Calculated properties

crystal & symmetry & case & method & remark & result & lab value \\
\hline
MgOsB$_{2}$ & Pnma & - & DFT-r2SCAN & - & bulk modulus B 211 GPa & - \\
wurtzite gallium monoarsenide & P6$_{3}$mc & temperature: 300, bands: hse06, carriers: electrons, doping: 18 & perturbation theory (r2SCAN) & - & ε$_{∞}$ used in AMSET 11.1 & - \\
orthorhombic perovskite sodium trifluoromanganate & - & - & a symmetry test for polarity (on r2SCAN+U's structure) & - & ideal switching field 0 MV/cm & - \\
Ba$_{2}$AgBi & Cmcm & - & r2SCAN+rVV10 & - & ΔE$_{f}$ -0.64 eV per atom & - \\
Bi$_{2}$O$_{2}$(TeO$_{3}$) & C2/c & - & r2SCAN+rVV10 & - & theoretical band gap 2.54 eV & Bi2O2(TeO3) (Aem2): band gap = 3.21 eV \\
MgBeTe2 & I-42d & - & DFT-HSE06 & - & ΔE$_{f}$ -0.73 eV per atom & - \\
Ag$_{3}$In$_{8}$Ga & C2 & - & DFT-r2SCAN & - & density ρ 7.77 g cm⁻³; decomposition energy ΔE$_{d}$ (compound minus competing phases) 8 meV per atom; cohesive energy 2.60 eV per atom; N(E$_{F}$) 0.31 per eV per atom & - \\
BiZn(OH)Te$_{2}$·5H$_{2}$O & Cm & - & optB86b-vdW & - & density ρ 3.63 g cm⁻³; decomposition energy ΔE$_{d}$ (compound minus competing phases) 34 meV per atom & - \\
MnCd$_{2}$In$_{4}$Pb$_{2}$ & Immm & - & DFT-r2SCAN & - & largest local moment 4.28 μB; magnetization 0.00 T; absolute value of the spin polarization at E$_{F}$ 0.00 %; energy of the lowest non-ferromagnetic order relative to the ferromagnetic state -38.5 meV per magnetic atom & - \\
Sr$_{5}$Rh$_{2}$Pd$_{2}$Ge$_{4}$H$_{5}$F & I$\bar{4}$m2 & - & DFT-r2SCAN & - & bulk modulus B 56 GPa & - \\
La$_{3}$YSb$_{4}$Te$_{4}$ & Cm & - & r2SCAN+rVV10 & - & net magnetization 0.00 μ_B/atom & - \\
perovskite NaSbO3 & Pnma & (100) surface & DFT-r2SCAN & - & surface formation energy 1.42 J/m² & - \\
La$_{6}$Ni$_{6}$P$_{17}$ & I$\bar{4}$3m & - & DFT-r2SCAN & - & density ρ 5.37 g cm⁻³; decomposition energy ΔE$_{d}$ (compound minus competing phases) -23 meV per atom; cohesive energy 4.80 eV per atom; N(E$_{F}$) 0.21 per eV per atom & - \\
GaSiSbTe & P$\bar{6}$m2 & - & vdW-DF3-opt2 & - & theoretical band gap 0.00 eV & - \\
LiPd4O5 & Pmmm & - & DFT-r2SCAN & the magnetic order is undecided & largest local moment 0.12 μB; magnetization 0.03 T; absolute value of the spin polarization at E$_{F}$ 20 %; energy of the lowest non-ferromagnetic order relative to the ferromagnetic state 2.3 meV per magnetic atom & - \\
palladium(IV) oxide (PdO$_{2}$) & Fd$\bar{3}$m & temperature: 300, carriers: electrons, doping: 19 & DFT-r2SCAN & - & second-best-axis μ$_{n}$ at 300 K computed with AMSET 112 cm²/Vs; polar optical phonon (POP) fraction of intrinsic electron scattering at 300 K 75 %; intrinsic electron–polar-phonon scattering rate at 300 K 10.2 per ps; μ$_{e}$ (n = 10¹⁹ cm⁻³, 300 K, AMSET) 38 cm²/Vs; electrical conductivity σ calculated with AMSET for 10¹⁹ cm⁻³ electron doping at 300 K 61 S/cm; (S²σ)_max along the best-performing axis (n-type, T = 300 K, AMSET) 52.5 μW/(cm K²) & - \\